DFT results

Within HSE06, SrCd2Cl6 (space group P-31m) is found to have a computed band gap of 5.3 eV.

Within r2SCAN, Hf2Ge (space group I4/mcm) is found to have a computed band gap of 0.0 eV. As measured, it has a band gap of 0 eV (metallic, no gap).

Within G0W0 with spin-orbit coupling, tin(II) bromide iodide (SnIBr) (space group Pnma) is found to have a computed band gap of 3.4 eV.

Within r2SCAN, CaCu2 (space group Imma) is found to have a computed band gap of 0.0 eV.

PaPd2Ge2 (space group I4/mmm) was studied in r2SCAN, where its computed band gap equals 0.0 eV.

ScMoO4 (space group P-1) was studied in HSE06, where its computed band gap equals 1.9 eV.

Within an optimally tuned hybrid with spin-orbit coupling, barium disilicate (BaSi2O5) (space group Pnma) is found to have a computed band gap of 8.5 eV.

YGaI (space group P-3m1) was studied in HSE06, where its computed band gap equals 0.0 eV.

scandium oxide chloride (ScOCl) (space group P4/nmm) was studied in DD-r²SCANH, where its computed band gap equals 6.8 eV.

Bi2InPSe3 (space group R3m) was studied in rev-vdW-DF2, where its computed band gap equals 0.7 eV.

Within r²SCAN+rVV10, TaCo2Si2 (space group I4/mmm) is found to have a computed band gap of 0.0 eV.

Within DD-r²SCANH with spin-orbit coupling, CsSb2F7 (space group C2) is found to have a computed band gap of 8.2 eV.

Within HSE06, Bi2SeS2 (space group P3m1) is found to have a computed band gap of 1.4 eV.

CsSn2Br5 (space group I4/mcm) was studied in HSE06, where its computed band gap equals 3.1 eV. Experimentally, it has an optical gap of 3.3 eV (powder, diffuse reflectance).

Li3PdHF2 (space group P3m1) was studied in r2SCAN, where its computed band gap equals 0.0 eV.

Within HSE06, manganese silicon diphosphide (MnSiP2) (space group I-42d) is found to have a computed band gap of 2.2 eV.